When the (001) RuRh surface in C2/m, no. 12 (16.5-Å-thick slab) is calculated with rev-vdW-DF2, the density of states within about 0.2 eV of the Fermi energy is 1.281 states/eV per atom.
When the (10-10) surface of wurtzite AlN in P63mc (10.8 Å film) is calculated with LAK (remark: doubtful: it includes the strain energy of another functional's geometry), the E_surf is 2.37 J/m².
We ran PBE+D3(BJ) on ZnSiN₂ (zinc silicon nitride) in R3m, no. 160 and found that its volume is 10.5 Å^3/atom.
When α-lithium iodate is calculated with r2SCAN, the calculated widest DOS gap near the Fermi level EF is 4.020 eV and the calculated ε(lowest unoccupied) − ε(highest occupied) is 4.020 eV. As measured, it has a band gap of 4.0 eV (298 K).
When the (010) surface of PdNiGeSi in P21/m (5.2 Å film) is calculated with PBE (remark: doubtful: it includes the strain energy of another functional's geometry), the E_surf is 1.45 J/m².
When InAl2GaAs3Sb in Cm is calculated with r2SCAN, the orientationally averaged effective hole mass (harmonic average) is 0.167 mₑ, the ω_max(Γ) of the simulation cell is 351.0 cm-1 and the enthalpy of mixing ΔH_mix from the Cm end members InGa₃As₃Sb and InAl₃As₃Sb is 5.060 meV atom⁻¹.
We ran SevenNet-0 (machine-learned potential) on TaNb₃N₄ in C2, no. 5 and found that its Voigt–Reuss–Hill shear modulus is 145.8 GPa, its aggregate Young's modulus Y (VRH) is 379.4 GPa, its ω_max(Γ) of the simulation cell is 544.3 cm-1, its enthalpy of mixing ΔH_mix from the I41md end members NbN and TaN is -5.208 meV atom⁻¹, its Poisson's ratio (Voigt–Reuss–Hill average) is 0.301 and its longitudinal sound speed in the polycrystalline material is 7.275 km/s.
When the (112̄0) TaCo₂Cu surface in P3m1, no. 156 (5.3-Å-thick slab) is calculated with PBE (remark: doubtful: it includes the strain energy of another functional's geometry), the E_surf is 1.90 J/m².
We ran PBE on a neutral Bi-on-Te antisite defect in CuBiOTe in P4/nmm, no. 129 (32-atom cell, μi = μi(pure element)) and found that its E_f is 1.05 eV.
When the (101̄0) wurtzite silicon carbide surface (hydrogen-terminated film, 5.3 Å thick) is calculated with HSE06@PBE, the calculated minimum direct energy gap is 4.593 eV. Measurements on bulk SiC (cubic, F-43m) find a smallest direct gap of 6.0 eV (300 K).
We ran PBEsol on the (111) bcc iron surface in Im3̄m, no. 229 (10.5-Å-thick slab) and found that its calculated energy band gap is 0.00 eV. Measurements on bulk Fe (Im-3m) find a band gap of 0 eV (a metal, no gap).
We ran PBE on a freestanding sheet of SnGeSe₂ in Pmc2₁, no. 26 (1 monolayer) (remark: doubtful) and found that its ionization energy is 4.74 eV.
When MgCdZnCuO₄ in Pm, no. 6 is calculated with SevenNet-l3i5 (machine-learned potential), the Voigt–Reuss–Hill shear modulus is 25.26 GPa, the aggregate Young's modulus Y (VRH) is 69.99 GPa, the ω_max(Γ) of the simulation cell is 537.7 cm-1, the Poisson's ratio (Voigt–Reuss–Hill average) is 0.385, the longitudinal sound speed in the polycrystalline material is 5.134 km/s and the vt (polycrystal) is 2.217 km/s.
We ran PET-MAD-S 1.6 (machine-learned potential) on a neutral vacant N site in ScInN₂ in I4₁/amd, no. 141 (32-atom cell, μi = μi(pure element)) and found that its E_f is 2.09 eV.
We ran r2SCAN+rVV10 on a Sb dopant on a Ge site in SiGe in Imm2, no. 44 (sublattice concentration 1/16) (remark: doubtful: it includes the strain energy of another functional's geometry) and found that its energy of substitution is 0.94 eV.
When the (001) MoPt2-type VPt₂ surface (16.9-Å-thick slab) is calculated with PBE, the density of states within about 0.2 eV of the Fermi energy is 1.053 states/eV per atom.
When a Te dopant on a Se site (site 5 of 7) in Hf₄SSe₇ in P1, no. 1 (sublattice concentration 1/14) is calculated with PBE+D3(BJ), the lattice constant a is 3.718 Å, the length of lattice vector b is 6.439 Å, the cell parameter along the c axis is 12.76 Å, the average distance from the dopant site to its 3 nearest neighbors is 2.876 Å and the volume change per atom is 1.622 %.
When orthorhombic platinum silicide in Pnma, no. 62 is calculated with PBE, the lattice constant a is 5.660 Å, the length of lattice vector b is 3.624 Å, the cell parameter along the c axis is 5.996 Å, the volumetric mass density is 12.05 g cm⁻³, the mean NN distance is 2.438 Å and the separation of the closest pair of atoms is 2.438 Å. Measurements on it find a = 5.577, b = 3.587, c = 5.916 Å (diffraction, on the paper's own axes) and a density of 12.4 g/cm³ (MnP type).
We ran PBEsol on HfZr₅N₆ in C2/m, no. 12 and found that its E_f is -1.98 eV/atom.
We ran PBEsol on the (101) Zr₄AuP surface in P4/mcc, no. 124 (6.2-Å-thick slab) and found that its calculated energy band gap is 0.00 eV.
We ran vdW-DF-C09 on I substituting for Se in TaPt2S4Se2 in P-3m1 (1 in 8) (remark: doubtful: it includes the strain energy of another functional's geometry) and found that its energy of substitution is 0.20 eV.
When beta-cobalt is calculated with PBEsol, the lattice constant a is 3.471 Å. In the lab, it shows a = 3.55 Å (fcc (β), 293 K).
When Zr₃TiSe₈ in Pmm2, no. 25 is calculated with PBE+D3(BJ), the lattice constant a is 3.681 Å, the length of lattice vector b is 10.60 Å, the cell parameter along the c axis is 7.633 Å, the volumetric mass density is 5.314 g cm⁻³, the mean NN distance is 2.560 Å and the mean interlayer spacing ⟨d⟩ is 7.633 Å.
We ran PET-MAD-S 1.6 (machine-learned potential) on YSc₂InN₄ in I4̄m2, no. 119 and found that its E_f is -1.56 eV/atom.
When a freestanding sheet of InS (indium monosulfide) in P6₃/mmc, no. 194 (N = 2 layers) is calculated with PBEsol+D3(BJ), the electron affinity is 4.78 eV.
We ran PBEsol on the (100) InGaS₂ surface in Pmn2₁, no. 31 (7.5-Å-thick slab) (remark: doubtful) and found that its mean NN distance is 2.333 Å and its separation of the closest pair of atoms is 2.224 Å.
We ran PBE+D3(BJ) on a Re dopant on a Mo site in WMoS₃Se in P3m1, no. 156 (sublattice concentration 1/4) and found that its lattice constant a is 3.191 Å, its cell parameter along the c axis is 12.20 Å, its average distance from the dopant site to its 6 nearest neighbors is 2.387 Å and its volume change per atom is 0.043 %.
When the (100) SnSiO₄ surface in P4̄2₁m, no. 113 (9.1-Å-thick slab) is calculated with PBE, the ionization energy is 7.39 eV.
We ran PBEsol on RuNiSnSi in Pmn2₁, no. 31 (remark: doubtful: it includes the strain energy of another functional's geometry) and found that its E_f is -0.37 eV/atom.
When a neutral vacant O site in matlockite-type yttrium oxychloride (24-atom cell, μi = μi(pure element)) is calculated with PBE, the E_f is 6.31 eV.
We ran PBE+D3(BJ) on the (112̄0) facet of Cs₂SnF₆ (cesium hexafluorostannate) in P3̄m1, no. 164 (6.3-Å-thick slab) and found that its ionization energy is 7.38 eV.
When the (110) TiVFe₂ surface in P4/mmm, no. 123 (8.1-Å-thick slab) is calculated with PBEsol (remark: doubtful), the mean NN distance is 2.391 Å, the geometric slab thickness excluding atomic radii is 6.429 Å and the separation of the closest pair of atoms is 2.281 Å.